DFT results

formula	space group	system	theory	remark	result	observed
(100) tetragonal IrCuAl4 surface	I422, #97	6.1 Å thick film	MACE-MPA-0 (machine-learned potential)	-	specific surface energy 1.50 J/m^2	-
Ba2ZrTiO6	P4mm	Sr substituting for Ba, 1 in 6	optB88-vdW	-	calculated widest gap in the density of states around E_F 2.498 eV; calculated HOMO-LUMO gap 2.498 eV	undoped Ba2ZrTiO6 (alloy, Pm-3m): band gap 3.3 eV (diffuse reflectance)
tetragonal ordered Sn0.5Ge0.5O2	P-42_1m, #113	neutral Sn vacancy, 24-atom supercell	hybrid DFT (HSE06)	-	calculated HOMO-LUMO gap 0.967 eV; net spin magnetic moment per cell 4 Bohr magnetons; largest local spin magnetic moment μ_spin 0.701 Bohr magnetons	-
(11-20) rhombohedral ordered Hg0.5Zn0.5Se surface	R3m, #160	4.1 Å thick film	hybrid DFT (HSE06)	-	electron affinity (EA) 3.66 eV	-
rhombohedral In2AlGaO6	R3, #146	-	DFT-LDA	-	average volume per atom 10.6 Å³ per atom	-
Ga2PSb	P3m1	(11-20) surface, 6.1 Å film	DFT (r2SCAN)	-	⟨d_NN⟩ 2.410 Å; height difference between the highest and lowest nuclei in the film 4.854 Å; minimum interatomic distance 2.305 Å	-
(100) tetragonal ordered ZnSe0.8Te0.2 surface	I-4m2, #119	4.1 Å thick film	DFT-LDA	-	electron affinity (EA) 3.34 eV	-
cubic BaCaSn2O6	Fm-3m, #225	-	MACE-MPA-0 (machine-learned potential)	-	Debye temperature Θ_D from the average sound velocity 515.0 K	-
tetragonal Ba3ZrHf2O9	P4/mmm, #123	Fe-on-Hf substitution, 1 out of 4	DFT (PBEsol)	-	lattice constant a 4.142 Å; lattice parameter c 12.28 Å; average distance from the dopant site to its 6 nearest neighbors 1.982 Å; volume change per atom -2.783 %	-
(10-10) alpha-ditantalum carbide surface	-	10.7 Å thick film	DFT-LDA	-	vacuum work function 3.35 eV	-
(11-20) rhombohedral ordered CdS0.6Se0.4 surface	R3m, #160	6.3 Å thick film	DFT (PBE)	-	electron affinity (EA) 4.04 eV	-
rhombohedral WSeTe	R3m, #160	atomically thin sheet, 1 monolayer	PBE+rVV10L	doubtful	E_vac − E_VBM 4.62 eV	-
Sb2S3	C2/m	sheet, 2 layers	rVV10	-	E_vac − E_VBM 5.99 eV	-
GeTe	Ibam	sheet, 1 layer	HSE06@PBE	-	calculated minimum direct band gap 0.981 eV	-
(11-20) KO3Cl phase II surface	R3m, #160	5.7 Å thick film	HSE06@PBE	-	calculated band gap E_g 6.83 eV	bulk KO3Cl (P21/m): band gap 8.0 eV (reflection and photoemission yield spectra)
(11-20) trigonal Ga2NP surface	P3m1, #156	5.3 Å thick film	DFT (PBEsol)	-	⟨d_NN⟩ 2.002 Å; height difference between the highest and lowest nuclei in the film 4.315 Å; minimum interatomic distance 1.854 Å	-
(11-20) hexagonal ScTlS2 surface	P6_3/mmc, #194	3.8 Å thick film	DFT (r2SCAN)	doubtful: it includes the strain energy of another functional's geometry	specific surface energy 0.43 J/m^2	-
Li3Mg2	-	slab cut parallel to the (110) plane, thickness ≈ 9 Å, Cd substituted for the outermost Li	DFT (PBEsol)	-	vacuum work function 4.05 eV	-
β-lead monoxide	Pbcm, #57	atomically thin sheet, 1 monolayer	PBE+D3	-	calculated band gap E_g 2.55 eV	bulk PbO (massicot, Pbcm): band gap 2.8 eV
monoclinic ordered Sc0.5In0.5N	P2/m, #10	-	PBE0	-	calculated band gap E_g 3.49 eV	-
In2SeS	P-3m1	sheet, 1 layer	PBEsol+D3	doubtful	electron affinity (EA) 4.41 eV	-
6R-tantalum(IV) sulfide	-	atomically thin sheet, 2L	r²SCAN+D3(BJ)-ATM+SOC	doubtful	vacuum work function 5.13 eV	TaS2 (P63/mmc): work function 5.6 eV
Al6PAs3Sb2	Cm	neutral As vacancy (site 2 of 3), 36-atom cell	HSE03	doubtful	net spin magnetic moment per cell 0.990 Bohr magnetons	-
Ag3O4	P21/c	(010) surface, 9.2 Å film	DFT (PBEsol)	-	specific surface energy 1.07 J/m^2	-
trigonal YScN2	P3m1, #156	neutral Li interstitial defect, supercell size: 36 atoms, reference: pure elements	optB86b-vdW	doubtful: it includes the strain energy of another functional's geometry	energy of formation 1.72 eV	-
carbon dioxide (CO2)	-	slab cut parallel to the (0001) plane, thickness ≈ 8 Å, S substituted for the outermost O	HSE06@PBE	-	E_vac − E_VBM 6.89 eV	-
hexagonal Co3Cu	P-6m2, #187	-	PET-OMat-S (machine-learned potential)	-	Hill shear modulus 76.20 GPa; VRH Young's modulus 199.2 GPa; stiffness matrix element C11 294.5 GPa; stiffness matrix element C12 138.8 GPa; stiffness matrix element C13 91.95 GPa; stiffness matrix element C33 313.1 GPa	-
monoclinic ordered Sn0.5Ge0.5Se2	P2/m, #10	atomically thin sheet, 3L	PBE+D3(BJ)	doubtful	near-Fermi-level density of states (DOS, window half-width ≈ 0.2 eV) 0.108 states/eV per atom	-
Pb3Se2Te	Immm	-	DFT-LDA	-	average volume per atom 28.7 Å³ per atom	-
TiCrO4	Cmmm	(100) surface, 9.6 Å film	PET-OMat-S (machine-learned potential)	-	specific surface energy 0.75 J/m^2	-
ε-gallium(II) telluride	-	-	DFT-LDA	-	calculated band gap E_g 0.24 eV	GaTe (C2/m): band gap 1.66 eV (298 K)
orthorhombic BaPbZr2O6	Amm2, #38	neutral O vacancy (6-fold site), supercell size: 30 atoms, reference: pure elements	SCAN	doubtful: it includes the strain energy of another functional's geometry	energy of formation 6.95 eV	-